First-principles data

dimorphite (As₄S₃)
functional: SCAN
volume per atom: 28.2 Å³/atom
observed: volume 26.28 Å³/atom (diffraction)

α-GeTe
functional: PBEsol, at 300 K with vibrations, on the crystal relaxed again in that
volume per atom: 26.5 Å³/atom
observed: GeTe (Fm-3m): volume 27.27 Å³/atom (diffraction)

Be₁₂Ti in I4/mmm
functional: revPBE
volume per atom: 8.8 Å³/atom

GaNTi₂ in P6₃/mmc
functional: LAK
volume per atom: 13.3 Å³/atom

LBO (LiB3O5) in Pna21
functional: LDA
volume per atom: 8.6 Å³/atom
observed: volume 8.97 Å³/atom (248 K, diffraction)

LiAlSi2O6 in C2/c
functional: LAK
volume per atom: 9.8 Å³/atom
observed: volume 9.72 Å³/atom (diffraction)

Ce₃Ga₃Ge₂O₁₀S₃ in P6̄2c
functional: HSEsol
volume per atom: 15.2 Å³/atom

hexagonal La₂O₂S
functional: MS2
volume per atom: 19.5 Å³/atom
observed: volume 19.70 Å³/atom (diffraction)

As₃Ir in Im3̄
functional: rVV10
volume per atom: 20.5 Å³/atom
observed: volume 18.97 Å³/atom (diffraction)

Cs2CuCl4 in Pnma
functional: r2SCAN+U+rVV10
volume per atom: 31.6 Å³/atom
observed: volume 32.86 Å³/atom (diffraction)

strontianite (SrCO3) in Pnma
functional: r2SCAN
volume per atom: 12.9 Å³/atom
observed: volume 12.95 Å³/atom (diffraction)

Ni₂O₄Si in Fd3̄m
functional: r2SCANh
volume per atom: 9.2 Å³/atom
observed: volume 9.30 Å³/atom (293 K, diffraction)

Al₂₀LaV₂ in Fd3̄m
functional: PBE0
volume per atom: 16.5 Å³/atom
observed: volume 16.99 Å³/atom (293 K, diffraction)

cotunnite-type BaH₂
functional: r2SCAN0
volume per atom: 18.5 Å³/atom
observed: volume 18.54 Å³/atom (diffraction)

tetragonal BH₄Na in P4₂/nmc
functional: vdW-DF2
volume per atom: 9.3 Å³/atom

SSiZr in P4/nmm
functional: optB88-vdW
volume per atom: 17.2 Å³/atom
observed: volume 16.86 Å³/atom (diffraction)